PbGe2SiO8 (C2) was studied in DFT (PBE), where its min. Si–1NN distance equals 1.648 Å and its maximum distance from Si to its first-shell neighbors equals 1.649 Å.
Within DFT (r2SCAN), a sheet of Nb2Se3Te is found to have a DOS within ~0.2 eV of EF of 0.789 states/eV per atom.
rock-salt ZrN (Fm-3m) (+3% biaxial strain in the (110) plane) was studied in DFT (LDA), where its DOS within ~0.2 eV of EF equals 0.330 states/eV per atom and its mean magnitude of the group velocity on the Fermi surface equals 9.955 10⁵ m/s.
hexagonal WMoS₂Se₂ (P6̄m2) was studied in PBE+D3(BJ), where its theoretical direct band gap equals 0.696 eV. In experiments on WMoS2Se2 (alloy, P63/mmc), the optical gap is 1.74 eV (nanostructure, UV-Vis absorbance).
Within rev-vdW-DF2, trigonal Sc₂Ge₂Te₅ (P3̄m1) is found to have a CBM effective mass of 0.50 mₑ.
rhombohedral Cd₅Hg₃S₄Se₄ (R3m) was studied in revPBE+D3(BJ), where its formation enthalpy equals -0.43 eV atom⁻¹.
Co4B3 (C2/c) was studied in PET-OMat-S (machine-learned potential), where its bulk modulus B0 equals 260 GPa.
alpha-Ge₃N₄ (under biaxial strain of -1.6% in the (0001) plane) was studied in DFT (PBEsol), where its min. optical phonon freq. at Γ (imag. as negative) equals 109.3 cm⁻¹, its mean electronic dielectric constant ε∞ equals 5.127, its direction-averaged n(0) equals 2.264 and its optical birefringence (extraordinary minus ordinary) equals 0.025. As measured, unstrained Ge3N4 (Fd-3m) has a refractive index of 2.4 (Brillouin scattering combined with laser ultrasonics).
cubic Rb₂SbBr₆ (Fm3̄m) was studied in PBE+SOC, where its DOS within ~0.2 eV of EF equals 0.330 states/eV per atom.
Within DFT (PBE), monoclinic Co₂CuAl₃ (C2/m) is found to have a cell volume per atom of 12.7 Å³ per atom.
Within GFN1-xTB (tight binding), triclinic SnGeSi₄ (P1̄) (uniaxial strain ε = -1% along [010]) is found to have a cell volume per atom of 23.6 Å³ per atom.
InN (under biaxial strain of +1% in the (112̄0) plane) was studied in DFT (PBEsol), where its min. optical phonon freq. at Γ (imag. as negative) equals 82.50 cm⁻¹.